Computed values

Crystal	Symmetry	experiment	Theory	Remark	Heat of formation [eV atom⁻¹]
tetragonal Zn$_{4}$MgSe$_{5}$	I$\bar{4}$, tetragonal	-	r2SCAN+D3(BJ)-ATM	-	-0.95
tetragonal Pt$_{6}$YSb	P4/mmm, tetragonal	-	DFT (r2SCAN)	-	-0.60
trigonal Al$_{3}$In$_{3}$P$_{5}$N	P3m1, trigonal	-	hybrid DFT (HSE06)	doubtful: it includes the strain energy of another functional's geometry	-0.44
HfNi4Ga	Cmmm	-	DFT (PBEsol)	-	-0.45
hexagonal AlPtMg$_{2}$	P6$_{3}$/mmc, hexagonal	-	DFT (PBEsol)	-	-0.69
cubic IrCaCsH$_{6}$	F$\bar{4}$3m, cubic	-	PET-OMat-S+D3(BJ) (machine-learned potential)	-	-0.41
SrCa3Rh4Sn4	I4mm	-	MS0	doubtful: it includes the strain energy of another functional's geometry	-0.70
Hf4AlC2Te	P-6m2	-	LAK	-	-0.75
cubic CuPdScMg	F$\bar{4}$3m, cubic	-	hybrid DFT (HSE06)	-	-0.58
Sn5Ge4Si3	Cm	-	DFT (LDA)	-	0.14
monoclinic GaInMg$_{4}$P$_{2}$N$_{8}$	Pm, monoclinic	-	DFT (PBEsol)	-	-0.82
Cl3NaNi	R-3, #148	-	DFT (PBEsol)	-	-1.10
orthorhombic InGaZnSc	Pmmm, orthorhombic	-	SCAN	doubtful: it includes the strain energy of another functional's geometry	-0.49
tetragonal InAgAuCu	P4$_{2}$/mmc, tetragonal	-	DFT (r2SCAN)	-	-0.05
orthorhombic Ba$_{2}$Se$_{3}$	Cmc2$_{1}$, orthorhombic	-	DFT (PBEsol)	-	-1.61
AgVGe	P4/nmm	-	r2SCAN+D3(BJ)-ATM	-	0.10
orthorhombic Ga$_{3}$In$_{3}$NPSb$_{4}$	Pmm2, orthorhombic	-	SOGGA	-	0.03
trigonal Sn$_{2}$HfS$_{3}$Se$_{3}$	P3m1, trigonal	-	r2SCAN+D3(BJ)	-	-0.91
beta-Nb2N	P-31m	formation enthalpy -255.6 kJ/mol (298.15 K, combustion bomb calorimetry)	LAK	-	-1.02
trigonal SnHgSeTe	P3m1, trigonal	-	DFT (r2SCAN)	-	-0.15
Mg4Cu3AgSb4	P-43m	-	DFT (PBEsol)	-	-0.28
tetragonal PdLaGeC	P4/nmm, tetragonal	-	DFT (PBEsol)	-	-0.40
monoclinic MoLaO$_{4}$	C2/c, monoclinic	-	vdW-DF2	doubtful: it includes the strain energy of another functional's geometry	-2.92
orthorhombic AgAuCa	Imm2, orthorhombic	-	PET-OMAD-S (machine-learned potential)	-	-0.49